Computed values

Formula & Space group & System & Method & Theoretical direct gap E$_g$,dir [eV] & measured \\
\hline
InAl2Sb3 & P3m1 & - & r2SCAN & 1.114 & - \\
zinc blende gallium nitride & - & - & HSE06+D3(BJ) & 2.806 & band gap 3.3 eV (zincblende, 0 K, direct) \\
Mg$_2$CdO$_3$ & C2/m & (100)-plane biaxial strain: +1.5% & PBEsol & 2.235 & - \\
ScGaO$_3$ & R32 & - & r2SCAN & 4.652 & - \\
epsilon-molybdenum trioxide & - & ε_[010] = +1%, uniaxial & LDA & 2.093 & MoO3 (orthorhombic alpha-MoO3, Pnma): smallest direct gap 3.2 eV (nanostructure, diffuse reflectance spectroscopy) \\
ScInN$_2$ & R-3m & - & HSE06 & 3.502 & - \\
YInTe2Cl2 & - & sheet, +1.2% biaxial strain in its plane & GLLB-SC & 3.216 & - \\
Pb3Sn2ZnS6 & P4mm & - & HSEsol & 0.636 & - \\
Tl$_2$TeCl$_6$ & Fm-3m & ε_[001] = -2%, uniaxial & GW (G0W0@PBE) & 3.627 & - \\
zinc silicate-II & - & (001) in-plane biaxial strain of +1.5%, no out-of-plane cell relaxation & HSE06@PBE & 4.587 & unstrained Zn2SiO4 (willemite, R-3): band gap 5.4 eV \\
CaHgZn$_2$S$_4$ & P3m1 & - & PBE & 0.986 & - \\
LaAgSeTe & R3m & - & HSE06@PBE & 2.638 & - \\
magnesium titanate (MgTiO$_3$) & P4mm & - & PBEsol0 & 5.727 & MgTiO3 (R-3): band gap 3.7 eV (298 K) \\
1T-hafnium diselenide & P-3m1 & - & optB88-vdW & 1.409 & smallest direct gap 2.02 eV (1T, reflectivity) \\
corundum-type In2O3 & R-3c & - & PBE & 1.034 & In2O3 (Ia-3): optical gap 3.75 eV (undoped) \\
In4Te2SeS & Cm & - & r2SCAN & 0.633 & - \\
Zr$_4$Se$_7$S & - & sheet & PBE & 0.975 & - \\
matlockite-type SrFBr & - & ε_[110] = -3%, uniaxial & HSE06 & 6.315 & - \\
Al5P2As3 & Cm & - & PBEsol & 1.701 & - \\
tetragonal bismuth oxybromide & - & - & HSE06@PBE & 3.269 & smallest direct gap 3.0 eV (293 K, optical absorption) \\
CdMgS2 & R3m & +1% biaxial strain in the (0001) plane & AM05 & 1.996 & - \\
In$_4$Se$_3$S & P3m1 & - & PBE+D3(BJ) & 0.392 & - \\
calcite-type indium borate & - & - & GW (G0W0@PBE) & 5.294 & - \\
LiAuS & Fddd & (100) in-plane biaxial strain of +3%, no out-of-plane cell relaxation & HSE06@PBE & 2.338 & - \\